Measurements on unstrained YCuO2 (phase not stated) find an optical gap of 3.5 eV. GW (G0W0@r2SCAN) gives hexagonal delafossite YCuO2 (-1% (0001) biaxial strain) a calculated band gap of 3.66 eV.
HSEsol gives RuCuZnSn (space group F-43m) a calculated band gap of 0.00 eV.
In the lab, unstrained BeO (P63mc) shows a band gap of 10.59 eV (ground-state structure, not zinc-blende; at Γ). HSE06 hybrid DFT predicts that beryllium monoxide (space group P42/mnm) ((110) biaxial strain, ε_∥ = +4.5%, ε_⊥ = 0) has a calculated band gap of 8.16 eV.
HISS+SOC predicts that Mg2BiPO6 (space group Cmcm) has a calculated band gap of 5.18 eV.
HISS+SOC gives Pb2S3 (space group C2/m) (remark: doubtful: so small a gap may close between the k-points) a calculated band gap of 0.06 eV.
HSE06+D3 gives GaBNAs (space group P-6m2) (-2% (0001) biaxial strain) a calculated band gap of 0.50 eV.
r2SCAN meta-GGA predicts that BeCu2SnTe4 (space group I-4) has a calculated band gap of 0.25 eV.
HSEsol predicts that Ti3Pt3Ge2Pb (space group I-4m2) has a calculated band gap of 1.29 eV.
r2SCAN-L predicts that Ru2Al3 (space group I4/mmm) has a calculated band gap of 0.00 eV.
WC gives WIr2Ga (space group P4/mmm) a calculated band gap of 0.00 eV.
HSE12 gives CoCu (space group P63/mmc) a calculated band gap of 0.00 eV.
HSE06 hybrid DFT predicts that magnesium carbodiimide (space group Pnma) (at 6 gigapascals) has a calculated band gap of 5.76 eV.
r2SCAN meta-GGA predicts that CuZnIn2 (space group P63/mmc) has a calculated band gap of 0.00 eV.
Experiment gives H2 (solid, P63/mmc) a band gap of 15.0 eV (solid molecular hydrogen). HSE06+D3 predicts that hydrogen (space group P63/mmc) has a calculated band gap of 9.73 eV.
Experimentally, SrCuO2 (Cmcm) has an optical gap of 1.42 eV (roughly, for light polarised along the Cu–O chains, at 300 K, by optical absorption and photoreflectance, on a single crystal). HSE12s predicts that SrCuO2 (space group Cmcm) (+2.4% shear strain between [010] and [001]) has a calculated band gap of 0.00 eV.
v2-sregTM gives CsPb2F5 (space group I4/mmm) (uniaxial [100] strain of +1.6%, laterally clamped) a calculated band gap of 3.73 eV.
Experiment gives unstrained CdS (phase not stated) a band gap of 2.43 eV (298 K, direct, bulk value). HSE06 hybrid DFT gives cadmium monosulfide (space group R3m) ((0001) biaxial strain, ε_∥ = +2.25%, ε_⊥ = 0) a calculated band gap of 2.03 eV.
r2SCAN meta-GGA predicts that Ge4RuP4 (space group P1) has a calculated band gap of 1.27 eV.
Experimentally, In (I4/mmm) has a band gap of 0 eV (a metal, no gap). WC gives indium metal (space group Cmcm) a calculated band gap of 0.00 eV.
DD-r2SCANH gives BaZnTe2O7 (space group Ama2) (at 2.5 gigapascals) a calculated band gap of 4.55 eV.
HSE06 hybrid DFT gives Ge2Bi2Se5 (space group R3m) a calculated band gap of 0.23 eV.
GW (G0W0@r2SCAN) predicts that ZrAgIn (space group F-43m) (remark: doubtful: the gap is so narrow that the bands may be crossed or inverted) has a calculated band gap of 0.12 eV.
HSEsol gives Zn3SiAl (space group P63mc) a calculated band gap of 0.00 eV.
Experiment gives GaAl2N3 (alloy, P63mc) a band gap of 4.87 eV (film, optical transmittance and reflectance). HSE06 hybrid DFT predicts that GaAl2N3 (space group Imm2) has a calculated band gap of 4.54 eV.
r2SCAN0 gives Sr3La4O9 (space group R32) a calculated band gap of 5.53 eV.
HSE06 hybrid DFT gives Ti2CuAl3 (space group Cmmm) a calculated band gap of 0.00 eV.
HSE06 hybrid DFT gives ordered Zr0.5Ti0.5Te3 (space group Pm) a calculated band gap of 0.00 eV.
HSE06 hybrid DFT gives TaNbBi2 (space group Pmm2) (-1% biaxial strain in the (010) plane) a calculated band gap of 0.00 eV.
HSE06 hybrid DFT gives TiSi4C5 (space group Cm) a calculated band gap of 0.00 eV.
DFT-LDA gives Bi3GaP4 (space group Pm) a calculated band gap of 0.00 eV.
As measured, GaS (P63/mmc) has a band gap of 2.4 eV (approximate). HSE06+D3 predicts that beta-gallium monosulfide (space group P63/mmc) has a calculated band gap of 2.55 eV.
HSEsol gives MgPb3S2Se2 (space group R3m) a calculated band gap of 0.58 eV.